Within r2SCAN+D4, the (100) facet of Cd<sub>2</sub>ZnS<sub>3</sub> [C2, no. 5] (film thickness 18.0 Å) is found to have a calculated band gap of 2.04 eV.
Neutral C at an interstitial site (C<sub>i</sub>) in ordered Mg<sub>0.75</sub>Cd<sub>0.25</sub> [P6<sub>3</sub>/mmc, no. 194] (24-atom host supercell, Cd-rich regime) was studied in PBEsol+D3(BJ) (remark: doubtful: it includes the strain energy of another functional's geometry), where its defect formation energy equals 1.15 eV.
CaBe<sub>2</sub>As<sub>2</sub> [C2/m, no. 12] was studied in PBE (remark: doubtful), where its mean electronic relative permittivity equals 10.36 and its long-wavelength refractive index (mean over directions) equals 3.219.
A Ga substitutional on Al (Ga<sub>Al</sub>) (4-fold site) in Al<sub>2</sub>CS [P3m1, no. 156] (1 out of 18) was studied in PET-OMat-S+D3(BJ) (machine-learned potential), where its substitution energy equals 0.80 eV.
As substituting for Sn in A15 Nb3Sn [Pm-3n] (1 in 8) was studied in PET-MAD-S 1.6 (machine-learned potential), where its substitution energy equals -0.84 eV.
TiCrO<sub>4</sub> [Cmmm, no. 65] was studied in PBE, where its density of states within about 0.2 eV of the Fermi level equals 0.278 states/eV per atom, its spin polarisation near the Fermi level equals 100 % and its largest spin moment on one atom equals 2.062 μB.
Within LDA, Fe<sub>2</sub>Ni [P-3m1, no. 164] (remark: doubtful) is found to have a density of states within about 0.2 eV of the Fermi level of 1.450 states/eV per atom and a spin polarisation near the Fermi level of -22.86 %.
Within rev-vdW-DF2, the (010) facet of ordered PtSi<sub>0.5</sub>Ge<sub>0.5</sub> [Pmc2<sub>1</sub>, no. 26] (film thickness 12.2 Å) (remark: doubtful: it includes the strain energy of another functional's geometry) is found to have a surface energy of 1.91 J/m2.
Within r²SCAN, Ag substituting for Cu (site 1 of 4) in LiCu3In2 [P-3m1] (16.7% Ag) is found to have a density of states within about 0.4 eV of the Fermi level of 0.366 states/eV per atom.
ordered YSc<sub>1.5</sub>Al<sub>0.5</sub>InN<sub>4</sub> [Pmm2, no. 25] was studied in PBE, where its energy of formation equals -1.09 eV/atom.
Within r²SCAN, Sc<sub>2</sub>Al<sub>3</sub>InN<sub>6</sub> [C2/m, no. 12] is found to have a density of 4.972 g/cm³, a mean distance to the nearest neighbour of 2.153 Å, a lattice constant a of 9.708 Å, a lattice constant b of 4.355 Å, a lattice constant c of 6.150 Å and a β of the conventional cell of 108.2 °.
CsCl-type LiAg [Pm-3m, no. 221] was studied in SevenNet-0 (machine-learned potential), where its volume equals 16.1 Å³/atom. In the lab, LiAg (Pm-3m) shows a volume of 15.90 Å³/atom (diffraction).
Within PBE+D3(BJ), a neutral Te monovacancy (V<sub>Te</sub>) (site 2 of 7) in Bi<sub>2</sub>Sb<sub>4</sub>Se<sub>2</sub>Te<sub>7</sub> [P1, no. 1] (30 atoms per supercell, pure elements as reference) is found to have a defect formation energy of 1.62 eV.
Within r2SCAN+D3(BJ), the (100) surface of NaLiC2 [Imm2] (8.1 Å film) is found to have an ionization energy of 4.85 eV.
ordered Ba<sub>0.5</sub>Sr<sub>0.5</sub>Pt<sub>5</sub> [P6/mmm, no. 191] was studied in PBE, where its density of states within about 0.4 eV of the Fermi level equals 0.744 states/eV per atom and its energy of mixing from BaPt5 and SrPt5 in the P6/mmm structure equals 3.189 meV/atom.
Ca4SnPbO8 [P2/m] was studied in PBE, where its density equals 5.242 g/cm³, its mean distance to the nearest neighbour equals 2.217 Å, its lattice constant a equals 5.849 Å, its lattice constant b equals 3.363 Å, its lattice constant c equals 9.892 Å and its β of the conventional cell equals 90.35 °.
Within PBEsol, a slab model of the (10-10) surface of Ta<sub>2</sub>NbN<sub>3</sub> (~9 Å thick, indexed on the ordered crystal's axes) is found to have a density of states within about 0.2 eV of the Fermi level of 0.498 states/eV per atom.
Within PBE+rVV10L, a two-dimensional structure of MgP<sub>2</sub>TiS<sub>6</sub> [C2, no. 5] (2 layers thick) (remark: not the ground state) is found to have a density of states at the Fermi level of 0.347 states/eV per atom, a spin polarisation near the Fermi level of 48.99 % and a largest spin moment on one atom of 1.236 μB.
A Ni substitutional on Al (Ni<sub>Al</sub>) (site 1 of 2) in ordered Ga<sub>0.5</sub>Al<sub>0.5</sub>P [Cm, no. 8] (biaxial ε<sub>∥</sub> = +0.8% in (001) ({311} in cubic indices), 12.5% Ni) was studied in PBEsol (remark: doubtful: the moment doesn't fit the electron count, so bands are partly filled on this k-mesh), where its net spin moment of the cell equals 1.97 μB and its largest spin moment on one atom equals 0.774 μB.
Within HSEsol, a Cl substitutional on O (Cl<sub>O</sub>) (site 4 of 8) in NiS<sub>2</sub>O<sub>8</sub> [R3, no. 146] (1 out of 24) is found to have a calculated widest gap near the Fermi level of 0.756 eV, a calculated gap between filled and empty levels of 0.756 eV, a net spin moment of the cell of 1 μB and a largest spin moment on one atom of 1.136 μB.
The (11-20) facet of ordered In<sub>0.5</sub>Ga<sub>0.5</sub>As<sub>0.5</sub>P<sub>0.5</sub> [P3m1, no. 156] (film thickness 8.3 Å) was studied in PBEsol (remark: doubtful: it includes the strain energy of another functional's geometry), where its surface energy equals 0.61 J/m2.
Within SevenNet-0 (machine-learned potential), ordered Cd<sub>2</sub>Sn<sub>0.5</sub>Si<sub>0.5</sub>O<sub>4</sub> [C2/m, no. 12] is found to have a shear modulus (Hill average) of 38.58 GPa, a Young's modulus (Hill average) of 105.3 GPa, a highest zone-centre vibration of the computed cell of 649.9 cm⁻¹, an energy of mixing from Cd2SnO4 and Cd2SiO4 in the Imma structure of 15.72 meV/atom, a Poisson's ratio (Hill average) of 0.364 and a longitudinal speed of sound in a polycrystal of 5.336 km/s.
The (0001) surface of Y2O3 [R-3c] (5.1 Å film) was studied in LDA (remark: doubtful: it includes the strain energy of another functional's geometry), where its surface energy equals 1.58 J/m2. In experiments on Y2O3 (cubic, Ia-3), the mean surface energy is 1.66 J/m² (surface enthalpy).
Within BLYP, TiCu [P-6m2, no. 187] is found to have a density of states within about 0.2 eV of the Fermi level of 1.206 states/eV per atom and a mean Fermi velocity of 2.685 10⁵ m/s.
PdPtSn<sub>8</sub> [C222, no. 21] was studied in PET-OMAD-S (machine-learned potential), where its volume equals 23.4 Å³/atom.
Within LDA, the (11-20) surface of ZrTiN2 [R-3m] (4.6 Å film) (remark: doubtful) is found to have a density of states within about 0.2 eV of the Fermi level of 0.536 states/eV per atom.
The (10-10) facet of HfTa<sub>2</sub>C<sub>3</sub> [P-3m1, no. 164] (film thickness 8.3 Å) was studied in PBEsol, where its density of states within about 0.2 eV of the Fermi level equals 0.353 states/eV per atom.
Within PET-OMat-S (machine-learned potential), the (11-20) facet of WSiC<sub>2</sub> [P3m1, no. 156] (film thickness 9.3 Å) is found to have a surface energy of 1.82 J/m2.
Within PBEsol, the (001) facet of white tin (Sn) (film thickness 8.7 Å) is found to have a work function of 4.05 eV. Measurements on Sn (I41/amd) find a work function of 4.28 eV (photoelectric).
Within MACE-MPA-0 (machine-learned potential), a neutral In-on-Cd antisite (In<sub>Cd</sub>) in spinel CdIn<sub>2</sub>O<sub>4</sub> (28 atoms per supercell, pure elements as reference) is found to have a defect formation energy of -0.47 eV.
The (001) surface of diamond cubic Si [Fd-3m] (6.8 Å film, hydrogen-capped) was studied in r²SCAN, where its ionization energy equals 5.47 eV.
Within MACE-MPA-0 (machine-learned potential), ordered Ge<sub>0.5</sub>Si<sub>0.5</sub>O<sub>2</sub> [Pmmm, no. 47] is found to have an energy of formation of -2.25 eV/atom.